Computed values

- Pt2NbS6 [C2/m]: optB88-vdW DOS near EF (about ±0.2 eV) 0.583 states/eV per atom
- ZnLa2Ca [P4/mmm], +1.6% equibiaxial strain in (100): r²SCAN+SOC DOS near EF (about ±0.2 eV) 1.089 states/eV per atom, Fermi velocity averaged over the Fermi surface 2.568 10⁵ m/s, strain energy 2.192 meV per atom, mean in-plane normal stress in the tension-positive convention 0.638 GPa
- RhTa [Cmcm]: PBEsol DOS near EF (about ±0.2 eV) 0.732 states/eV per atom, Fermi velocity averaged over the Fermi surface 3.826 10⁵ m/s, Drude ħω_p (rms average over x, y and z) 4.679 eV, direction-averaged ρλ 10.53 10⁻¹⁶ Ω m²
- A15 iron, +2.4% (001) biaxial strain, out-of-plane dimension fixed: PBEsol+SOC DOS near EF (about ±0.2 eV) 1.124 states/eV per atom, magnitude of the largest atomic orbital magnetic moment 0.049 μB
- LaYSi2 [Pmc21]: HSE06 (remark: doubtful: the k-mesh, or the interpolation on it, may be too coarse) DOS near EF (about ±0.2 eV) 0.567 states/eV per atom
- Cr3Si-type PtV3: HISS DOS near EF (about ±0.2 eV) 0.817 states/eV per atom
- Au2CeSi2 [I4/mmm]: HSE06 DOS near EF (about ±0.2 eV) 0.786 states/eV per atom, spin polarization near EF 73.31 %, max. atomic spin moment ms 0.946 μB; vs lab value: ordered moment 1.29 μB (for Ce, 5 K, ordered moment of the A-type antiferromagnet)
- Zn2Au2La [I4/mmm], +1.5% strain applied along the [001] axis: WC DOS near EF (about ±0.2 eV) 0.560 states/eV per atom, strain energy 0.214 meV per atom, uniaxial tensile stress (negative in compression) 0.599 GPa
- AgPt4La [F-43m]: MS-B86bl DOS near EF (about ±0.2 eV) 0.743 states/eV per atom
- Y4PAsBi2 [P2/m], using the Sc4PAsBi2 cell parameters: BEEF-vdW DOS near EF (about ±0.2 eV) 0.237 states/eV per atom
- AlGaPt2Sr [I-4m2]: MS0 DOS near EF (about ±0.2 eV) 0.459 states/eV per atom
- SnMnN2 [I-42d]: PBEsol (remark: not the ground state) DOS near EF (about ±0.2 eV) 0.225 states/eV per atom, spin polarization near EF 56.13 %, max. atomic spin moment ms 3.909 μB
- GaRu3NbTi [Amm2], uniaxial ε_[001] = +3%, ε⊥ = 0: HSEsol DOS near EF (about ±0.2 eV) 0.105 states/eV per atom, strain energy 16.33 meV per atom, uniaxial tensile stress (negative in compression) 11.95 GPa
- Ga3AlN2P2 [P3m1], +0.75% uniaxial strain along [11-20]: PBEsol DOS near EF (about ±0.2 eV) 0.089 states/eV per atom, strain energy 0.316 meV per atom, uniaxial tensile stress (negative in compression) 0.922 GPa
- Mg3Pd4Al2 [P-3m1]: r²SCAN+SOC DOS near EF (about ±0.2 eV) 0.351 states/eV per atom
- TiRhCuSi2 [I-4m2]: BEEF-vdW DOS near EF (about ±0.2 eV) 0.473 states/eV per atom
- Bi2HgInSb2 [Pm]: SOGGA DOS near EF (about ±0.2 eV) 0.490 states/eV per atom
- InCu2BaS4 [I222]: WC DOS near EF (about ±0.2 eV) 0.412 states/eV per atom
- AlRuTi4N2 [P-6m2]: TM DOS near EF (about ±0.2 eV) 0.574 states/eV per atom
- Sn2Zr [Cmcm]: LDA DOS near EF (about ±0.2 eV) 0.365 states/eV per atom
- B19 PtTi, +4.5% strain applied along the [001] axis: LAK DOS near EF (about ±0.2 eV) 0.864 states/eV per atom, Fermi velocity averaged over the Fermi surface 3.494 10⁵ m/s, strain energy 22.80 meV per atom, uniaxial tensile stress (negative in compression) 9.640 GPa
- Ni3RuY4 [P4/mmm]: rev-vdW-DF2 DOS near EF (about ±0.2 eV) 0.553 states/eV per atom
- CuPdAsO [P4/nmm]: PBEsol DOS near EF (about ±0.2 eV) 0.518 states/eV per atom
- cubic perovskite MoBaO3 [Pm-3m], +0.5% strain applied along the [001] axis: HSE06 DOS near EF (about ±0.2 eV) 0.320 states/eV per atom, strain energy 0.088 meV per atom, uniaxial tensile stress (negative in compression) 0.569 GPa